DFT results

HSE06 gives InGaBAlAs4 (space group Pm) a calculated bandgap of 0.5 eV. DD-RSH-CAM gives CdAl2Se3Te (space group P1, no. 1) a calculated bandgap of 3.1 eV. HSE06 gives SnSi3 (space group Pmn2_1, no. 31) a calculated bandgap of 0.7 eV. M06-SX gives SiP (space group R3m, no. 160) (+3% [1-100] uniaxial strain) a calculated bandgap of 0.5 eV. In experiments on unstrained SiP (Cmc21), the band gap is 1.71 eV. HSE12 gives Pb4Sn2S2Te3Se (space group C2, no. 5) a calculated bandgap of 0.7 eV. HSE06 gives HfV5W2 (space group I4/mmm) a calculated bandgap of 0.0 eV. HSE12 gives MgRh2In (space group Fm-3m, no. 225) a calculated bandgap of 0.0 eV. rMGGAC gives Rb4TlBr5 (space group I4, no. 79) a calculated bandgap of 4.3 eV. LDA gives ScAu2Sb (space group I4/mmm, no. 139) a calculated bandgap of 0.0 eV. PBEsol predicts that SrGa (space group C2/m, no. 12) has a calculated bandgap of 0.0 eV. r2SCAN gives Ga4SnSb2Te (space group I-42m) a calculated bandgap of 0.4 eV. vdW-DF2 gives PbSn4Se5 (space group R-3m, no. 166) a calculated bandgap of 0.2 eV. LDA predicts that ZnSn4Se5 (space group I4) has a calculated bandgap of 0.0 eV. GW (G0W0@r2SCAN) predicts that Zn2SeTe (space group P3m1, no. 156) has a calculated bandgap of 1.8 eV. Measurements on ZnSe0.5Te0.5 (alloy, F-43m) find a band gap of 2.12 eV. HSE06 gives SnGe (space group P-3m1, no. 164) (at 4 GPa) a calculated bandgap of 0.0 eV. HSE06 gives TiGaAl (space group P-6m2, no. 187) a calculated bandgap of 0.0 eV.